Calculated properties

Ir₂TeI₄ (space group Cm) was studied in r2SCAN+D3, where its V/N equals 31.0 Å³ per atom.
Within PBE, MnHf2O6 (space group P42/mnm) is found to have a V/N of 11.7 Å³ per atom.
K₂ThI₆ (space group P3̄1m) was studied in vdW-DF-cx, where its V/N equals 48.6 Å³ per atom.
Within r2SCAN+U, InVO₃ (space group Cc) is found to have a V/N of 11.3 Å³ per atom.
Within r2SCAN, RbMo₃As₃ (space group P6₃/m) is found to have a V/N of 25.1 Å³ per atom.
Within r2SCAN, Nb₅MoN₃ (space group Cm) is found to have a V/N of 13.2 Å³ per atom.
Within r2SCAN+D4, NH₄PBr₄ (space group P2₁) is found to have a V/N of 21.1 Å³ per atom.
Within r2SCAN, SrAg4Si2 (space group Cmmm) is found to have a V/N of 19.4 Å³ per atom.
K₂Mn₃F₁₂ (space group C2/m) was studied in r2SCAN+U, where its V/N equals 16.8 Å³ per atom.
Lu₃Sb₅O₁₂ (space group I4̄3m) was studied in r2SCANh, where its V/N equals 15.1 Å³ per atom.
Within r2SCAN+rVV10, Sr₂AsI₂ (space group C2/m) is found to have a V/N of 36.9 Å³ per atom.
In experiments on Tl2TiGe3O9 (P63/m), the volume is 14.48 Å³/atom (diffraction). Tl₂TiGe₃O₉ (space group P6₃/m) was studied in r2SCANh, where its V/N equals 14.6 Å³ per atom.
half-Heusler ThRhSb was studied in r2SCAN, where its V/N equals 25.1 Å³ per atom.
Measurements on CrCl2 (Pnnm) find a volume of 23.00 Å³/atom (diffraction). chromium dichloride (space group P4/mbm) was studied in r2SCAN, where its V/N equals 28.8 Å³ per atom.
As measured, TlAgTe (Pnma) has a volume of 27.63 Å³/atom (diffraction). TlAgTe (space group Pnma) was studied in r2SCAN, where its V/N equals 28.5 Å³ per atom.
In the lab, LiV2O4 (Fd-3m) shows a volume of 10.00 Å³/atom (295 K, diffraction). LiV2O4 (space group Fd-3m) was studied in r2SCAN+rVV10, where its V/N equals 9.8 Å³ per atom.
Within r2SCAN, Li₂CoOS (space group P4/mmm) is found to have a V/N of 11.2 Å³ per atom.
Be₂ScAlO₅ (space group Cc) was studied in PBE, where its V/N equals 9.2 Å³ per atom.
Experiment gives Cs2MnBr4 (Pnma) a volume of 38.27 Å³/atom (diffraction). cesium tetrabromomanganate (space group Pnma) was studied in r2SCAN+rVV10, where its V/N equals 37.8 Å³ per atom.
B₃AsO₆ (space group C2) was studied in r2SCAN, where its V/N equals 10.7 Å³ per atom.
Within r2SCAN+rVV10, Pb₂PtI₆ (space group C2/m) is found to have a V/N of 37.5 Å³ per atom.
lithium nickel vanadate (space group Imma) was studied in r2SCAN+U, where its V/N equals 9.8 Å³ per atom.
YOs₃B₂ (space group Imma) was studied in r2SCAN, where its V/N equals 13.3 Å³ per atom.
Within r2SCANh, GeSiO₄ (space group P4̄2₁m) is found to have a V/N of 15.4 Å³ per atom.